DFT results

With HSE06, we obtain for a neutral interstitial H atom in Y$_4$N$_2$STe$_2$ (C2/m) (supercell size: 27 atoms) a calculated widest gap near the Fermi level of 1.289 eV and a calculated gap between filled and empty levels of 0.000 eV.

Calculations on a neutral vacancy on the Cd sublattice (site 1 of 2) in Cd$_4$Hg$_2$SSe$_5$ (R3) (supercell size: 24 atoms) with BEEF-vdW yield a calculated widest gap near the Fermi level of 0.423 eV and a calculated gap between filled and empty levels of 0.000 eV.

Calculations on CaSn$_2$O$_5$ (Cmcm) with DD-r²SCANH yield a calculated widest gap near the Fermi level of 4.572 eV and a calculated gap between filled and empty levels of 4.572 eV.

With HSE06, we obtain for monoclinic Cu$_2$SiS$_3$ a calculated widest gap near the Fermi level of 2.533 eV and a calculated gap between filled and empty levels of 2.533 eV. When it is measured, the band gap is 2.56 eV (powder).